Benchmark for ThPb (I41/amd)

Lattice constant c. Experiment gives 11.288 Å (diffraction). Calculations give 11.22 Å with r2SCAN meta-GGA.

Volume. Experiment gives 29.15 Å³/atom (diffraction). Calculations give 30.23 Å³/atom with r²SCAN+rVV10, 29.39 Å³/atom with GGA-PBEsol, 33.32 Å³/atom with BLYP, 30.7 Å³/atom with r²SCAN+SOC, 30.9 Å³/atom with PET-OMat-S (machine-learned potential), 30.41 Å³/atom with PET-MAD-S 1.6 (machine-learned potential), 30.78 Å³/atom with r2SCAN meta-GGA and 29.31 Å³/atom with PBEsol+SOC.

Lattice constant a. Measurements give 4.545 Å (diffraction). Calculations give 4.683 Å with r2SCAN meta-GGA.

Density. In the lab it is 12.51 g/cm³ (tetragonal, related to α-ThSi2, X-ray density, X-ray powder diffraction). Calculations give 12.06 g/cm³ with r²SCAN+rVV10 and 11.85 g/cm³ with r2SCAN meta-GGA.